compound; space group; system; theory; remark; result; experimental value
BeNaAs; P6_3/mmc; -1% (10-10) biaxial strain; mBJ; -; theoretical smallest valence-to-conduction band gap at the same k-point 2.701 eV; -
ZnMoO4; I41/a; -; HSE06+BSE; -; "binding energy E_bind of the lowest momentum-direct exciton 0.545 eV; real part of the complex refractive index at 589 nm with excitonic effects 2.390"; -
Al3InBP5; Cm; -; hybrid DFT (HSE06); -; "theoretical smallest valence-to-conduction band gap at the same k-point 1.821 eV; directionally averaged hole effective mass (harmonic mean) 0.341 mₑ"; -
SnGe3Pb6; I-4m2; -; TPSS; -; theoretical band gap 0.0 eV; -
stannite ZnAg2SiSe4; -; -0.5% (001) biaxial strain; DFT (r2SCAN); -; mean atomic volume 24 Å³/atom; -
Sc3GeN; Pm-3m; P = 3 GPa; HSE12; -; mean atomic volume 16 Å³/atom; -
Sc2Co2Ge3; Cmcm; -; hybrid DFT (HSE06); doubtful: it includes the strain energy of another functional's geometry; enthalpy of formation -0.5 eV/atom; -
Ga2SiO; I-42d; -; BEEF-vdW; -; mean atomic volume 18 Å³/atom; -
KCsSeF6; P312; -; DFT (PBEsol); -; electron effective mass 2.56 mₑ; -
SiF4; C2/c; -; r2SCANh; -; theoretical smallest valence-to-conduction band gap at the same k-point 10.07 eV; -
Ni5CuIn4; P4/mmm; -; vdW-DF-cx; -; theoretical band gap 0.0 eV; -
HgVF6; R-3; -; DFT (r2SCAN); -; "electronic DOS in a window of about ±0.2 eV centered on the Fermi energy 0.543 states/eV per atom; spin polarisation of the electronic states near the Fermi level 100 %; largest single-site spin moment (m_max) 0.978 μB"; -
C6H5ClN2O2; Pc; P = 1 GPa; rVV10; -; mean atomic volume 10 Å³/atom; C6H5ClN2O2 (Pc) at ambient pressure: volume 11.31 Å³/atom (293 K, diffraction)
Ru2YP2; P4/nmm; -; DFT (PBEsol); -; electronic DOS in a window of about ±0.2 eV centered on the Fermi energy 0.525 states/eV per atom; -
FeLiCs2Cl6; Fm-3m; -; DFT (PBEsol); not the ground state; enthalpy of formation -1.5 eV/atom; -
NbRuBa2O6; P4/mmm; P4/mmm-ordered, unlike-pair fraction 33%; DFT (r2SCAN); -; "electronic DOS in a window of about ±0.4 eV centered on the Fermi energy 0.218 states/eV per atom; spin polarisation of the electronic states near the Fermi level -59.47 %; largest single-site spin moment (m_max) 0.889 μB; energy difference ΔE with respect to the Fm-3m ordered configuration 34.66 meV atom⁻¹"; -
S; P3221; at 0.5 GPa; evGW0@r2SCAN; -; theoretical smallest valence-to-conduction band gap at the same k-point 4.211 eV; -
ZnPtSr2; R3m; -; rMS-RPBEl; doubtful: it includes the strain energy of another functional's geometry; enthalpy of formation -0.6 eV/atom; -
Ag4Cu4Ru; I4/mmm; -; DFT (PBEsol); -; "electronic DOS in a window of about ±0.2 eV centered on the Fermi energy 0.682 states/eV per atom; spin polarisation of the electronic states near the Fermi level -24.55 %; VRH shear modulus G 43.83 GPa; VRH Young's modulus 119.9 GPa; C11 251.3 GPa; C12 79.11 GPa"; -
ZnRu3Hf8; P4/mmm; -; DFT (PBEsol); doubtful; lattice parameter c 21.21 angstrom; -
Zn2Ba4PNAs2; Pm; -1.5% (001) biaxial strain; SevenNet-l3i5 (machine-learned potential); -; mean atomic volume 29 Å³/atom; -
TiZrHf6N2; I4/mmm; -; SG4; -; electronic DOS in a window of about ±0.4 eV centered on the Fermi energy 0.901 states/eV per atom; -
Al5CuAgRh; P3m1; -; DFT (PBEsol); -; mean atomic volume 15 Å³/atom; -
AlFeSc2C; P4/mmm; -; DFT (LDA); -; softest optical mode frequency at q = 0 (negative if unstable) 75.79 1/cm; -